Computed values

Formula	Space group	System	Method	Remark	Result	experimental value
K3B6O10Br	No. 160	-	AM05	-	volume per atom 13.4 Å3/atom	volume = 13.12 Å³/atom (296 K, diffraction)
C15 GdPt2	-	-	HSE06	-	formation enthalpy -1.16 eV per atom	formation enthalpy = -299.9 kJ/mol (powder, direct synthesis calorimetry)
calcite (calcium carbonate)	-	-	r2SCAN	-	volume per atom 12.3 Å3/atom	volume = 12.22 Å³/atom (diffraction)
chalcopyrite cadmium silicon diarsenide	-	-	BLYP	-	lattice constant a 6.082 Å; unit-cell parameter c 11.342 Å	a = 5.884, c = 10.882 Å (chalcopyrite, 298 K)
tetragonal bismuth(III) oxyiodide	-	-	r²SCANh	the highest of several in any direction	ωLO(Γ) 507 1/cm	-
Ta2AlC MAX phase	-	-	optB86b-vdW	-	bulk elastic modulus 200 GPa	bulk modulus = 251 GPa (by compression in a diamond-anvil cell)
dysprosium ferrite orthoferrite	-	-	r²SCANh	in its own antiferromagnetic order; 4f moments left out	net spin moment 0.00 Bohr magnetons per atom	-
chalcopyrite zinc tin diphosphide	-	-	HSE06+D3	the highest of several in any direction	ωLO(Γ) 384 1/cm	-
cerium copper silicide CeCu2Si2	No. 139	-	OFR2	-	net spin moment 0.00 Bohr magnetons per atom	-
calcium subnitride (Ca2N)	No. 166	-	BEEF-vdW	-	bulk elastic modulus 35 GPa	bulk modulus = 45 GPa (synchrotron powder XRD in a diamond-anvil cell at room temperature)
hexagonal yttrium monoaluminate	No. 194	-	HSEsol	-	lattice constant a 3.431 Å; unit-cell parameter c 11.255 Å	a = 3.68, c = 10.52 Å ((1,0)-type)
ErCl3	C2/m	-	AM05	it relaxed far from the starting structure	lattice constant a 6.850 Å; unit-cell parameter b 11.864 Å; unit-cell parameter c 9.977 Å; crystallographic angle β 103.25 °	-
alpha-quartz-type GaAsO4	P3121	-	optB86b-vdW, Reuss's bound, as under hydrostatic pressure	-	bulk elastic modulus 36 GPa	-
Ba3Bi2TeO9	No. 165	-	revPBE+D3	-	lattice constant a 6.233 Å; unit-cell parameter c 14.832 Å	a = 6.183, c = 14.864 Å (diffraction)
karrooite (magnesium dititanate)	No. 63	-	optB86b-vdW	-	theoretical VBM–CBM gap 2.83 eV	band gap = 3.4 eV (pseudobrookite)
bismuth magnesium vanadium oxide BiMg2VO6	No. 62	-	r²SCANh	-	volume per atom 13.1 Å3/atom	-
C40 tantalum disilicide	No. 181	-	r²SCAN+rVV10, corrected for spin-orbit coupling	-	formation enthalpy -0.48 eV per atom	formation enthalpy = -119.3 kJ/mol (hexagonal)
rock-salt ThC	Fm-3m	-	r²SCAN-L	-	volume per atom 19.2 Å3/atom	-
CuCrO2	R-3m	-	r²SCANh, Reuss's bound, as under hydrostatic pressure	-	bulk elastic modulus 166 GPa	bulk modulus = 156 GPa (3-layer polytype, powder, synchrotron XRD in diamond anvil cell)
C15 ScAl2	Fd-3m	-	vdW-DF-cx	-	lattice constant a 7.547 Å	a = 7.58 Å (powder XRD)
rock salt lithium hydride	-	-	HSEsol	-	formation enthalpy -0.48 eV per atom	formation enthalpy = -90.5 kJ/mol (fcc)
alpha-gallium mononitride	-	-	B3LYP	-	G (polycrystalline average) 117 GPa; isotropic Young's modulus 290 GPa; ν_iso 0.237; second-order elastic constant C11 354 GPa; second-order elastic constant C12 116 GPa; second-order elastic constant C13 80.9 GPa	shear modulus = 123 GPa (isotropic average of measured elastic constants), Young's modulus = 308 GPa (single crystal), Poisson's ratio = 0.23 (biaxial strain, survey of literature data, x-ray lattice strain), C11 = 390 GPa (298 K), C12 = 145 GPa (298 K), C13 = 106 GPa (wurtzite)
α-BaZn2As2	Pnma	on the r2SCAN structure	GLLB-SC	-	theoretical VBM–CBM gap 0.80 eV	BaZn2As2 (tetragonal ThCr2Si2-type (beta), I4/mmm): band gap = 0.23 eV (ceramic, four-probe dc conductivity)
molybdenum(III) bromide (MoBr3)	No. 59	-	revTPSS	it relaxed far from the starting structure	spin magnetic moment μS on the molybdenum atom 1.62 Bohr magnetons	-